[r2SCANh] L12 FePd3 [Pm-3m]: lattice constant a = 3.858 Å [measured: a = 3.852 Å (AuCu3 type, 296 K, ordered, about 12% Pd on Fe sites, neutron powder diffraction)]
[DFT-LDA] Ruddlesden–Popper Ti2Sr3O7: lattice constant a = 3.847 Å, c-axis lattice parameter = 20.010 Å [measured: a = 3.9, c = 20.4 Å (Ruddlesden-Popper)]
[revPBE+D3] half-Heusler NiMnSb (remark: D3 may have made this false): lattice constant a = 5.819 Å [measured: a = 5.915 Å (MgAgAs type)]
[RPBE] B2 AlSc [Pm-3m]: lattice constant a = 3.410 Å [measured: a = 3.45 Å (CsCl type, 298 K)]
[vdW-DF2] corundum-type Ta2Mg4O9: lattice constant a = 5.254 Å, c-axis lattice parameter = 14.358 Å [measured: a = 5.163, c = 14.035 Å (single crystal, single-crystal X-ray diffraction)]
[rVV10] tetragonal scheelite BVO [I4_1/a]: lattice constant a = 5.184 Å, c-axis lattice parameter = 11.776 Å [measured: a = 5.147, c = 11.722 Å (tetragonal scheelite type)]
[r2SCAN+rVV10] KSbSe2 [P-1]: lattice constant a = 6.435 Å, unit-cell edge length b = 6.435 Å, c-axis lattice parameter = 12.427 Å, α = 99.34 °, interaxial angle β = 99.13 °, unit cell angle ∠(a, b) = 103.32 °
[B3LYP] D022 Pt3V: lattice constant a = 3.953 Å, c-axis lattice parameter = 8.021 Å [measured: a = 3.861, c = 7.824 Å (diffraction)]
[BEEF-vdW] manganese phosphorus trisulfide [C2/m]: lattice constant a = 6.122 Å, unit-cell edge length b = 10.603 Å, c-axis lattice parameter = 7.177 Å, interaxial angle β = 106.45 ° [measured: a = 6.083, b = 10.534, c = 6.801 Å (powder XRD refinement, on the paper's own axes)]
[BLYP] VNaSi2O6 pyroxene: lattice constant a = 9.865 Å, unit-cell edge length b = 8.872 Å, c-axis lattice parameter = 5.406 Å, interaxial angle β = 107.19 ° [measured: a = 9.634, b = 8.741, c = 5.296 Å (on the paper's own axes)]
[HSE06 hybrid DFT] CrB-type PtHf: lattice constant a = 3.342 Å, unit-cell edge length b = 10.368 Å, c-axis lattice parameter = 4.305 Å
[RPBE] cotunnite-type tin(II) chloride (remark: it relaxed far from the starting structure): lattice constant a = 10.609 Å, unit-cell edge length b = 4.283 Å, c-axis lattice parameter = 10.981 Å [measured: a = 7.793, b = 4.43, c = 9.207 Å (diffraction, on the paper's own axes)]
[BEEF-vdW] KYTe2O6 [Pnma]: lattice constant a = 13.920 Å, unit-cell edge length b = 6.086 Å, c-axis lattice parameter = 8.927 Å [measured: a = 13.563, b = 5.991, c = 8.56 Å (298 K, diffraction, on the paper's own axes)]
[r2SCAN meta-GGA] B31 nickel monosilicide: lattice constant a = 5.121 Å, unit-cell edge length b = 3.334 Å, c-axis lattice parameter = 5.573 Å [measured: a = 5.182, b = 3.334, c = 5.619 Å (powder X-ray diffraction, on the paper's own axes)]
[r2SCAN meta-GGA] defect chalcopyrite mercury gallium selenide: lattice constant a = 5.807 Å, c-axis lattice parameter = 10.852 Å [measured: a = 5.715, c = 10.78 Å (defect chalcopyrite, 298 K)]
[DFT-LDA] BeAlSiO4(OH) [P21/c]: lattice constant a = 4.584 Å, unit-cell edge length b = 14.193 Å, c-axis lattice parameter = 4.743 Å, interaxial angle β = 100.15 ° [measured: c = 4.633 Å (euclase, monoclinic, single crystal, 300 K, P21/a setting, single-crystal XRD, on the paper's own axes)]
[DFT (PBEsol)] pseudowollastonite-type strontium metasilicate: lattice constant a = 12.317 Å, unit-cell edge length b = 7.133 Å, c-axis lattice parameter = 10.862 Å, interaxial angle β = 111.66 ° [measured: a = 12.305, b = 7.129, c = 10.861 Å (single crystal, single-crystal diffraction, on the paper's own axes)]
[vdW-DF-cx] CuSO4·5H2O [P-1]: lattice constant a = 5.968 Å, unit-cell edge length b = 6.007 Å, c-axis lattice parameter = 10.797 Å, α = 77.77 °, interaxial angle β = 82.27 °, unit cell angle ∠(a, b) = 73.32 ° [measured: a = 5.968, b = 6.096, c = 10.637 Å (single crystal, 100 K, single-crystal X-ray diffraction, on the paper's own axes)]
[LAK] trinickel phosphide [I-4]: lattice constant a = 8.977 Å, c-axis lattice parameter = 4.387 Å [measured: a = 8.954, c = 4.386 Å (tI32)]
[r2SCAN+rVV10] filled skutterudite Fe4PrP12: lattice constant a = 7.781 Å [measured: a = 7.812 Å (single crystal, 300 K, synchrotron X-ray azimuthal scan)]
[BEEF-vdW] A15-type V3Ge: lattice constant a = 4.766 Å [measured: a = 4.775 Å (diffraction)]
[BEEF-vdW] antiferroelectric orthorhombic sodium niobium oxide [Pbcm]: lattice constant a = 5.600 Å, unit-cell edge length b = 5.665 Å, c-axis lattice parameter = 15.666 Å [measured: a = 3.915 Å (perovskite, on the paper's own axes)]
[r2SCAN0] samarium orthophosphate [P2_1/c]: lattice constant a = 6.326 Å, unit-cell edge length b = 6.868 Å, c-axis lattice parameter = 8.013 Å, interaxial angle β = 126.13 ° [measured: b = 6.89 Å (powder X-ray diffraction, on the paper's own axes)]
[optB88-vdW] HgCl2 [Pnma]: lattice constant a = 12.680 Å, unit-cell edge length b = 6.019 Å, c-axis lattice parameter = 4.319 Å [measured: a = 12.735, b = 5.963, c = 4.325 Å (diffraction, on the paper's own axes)]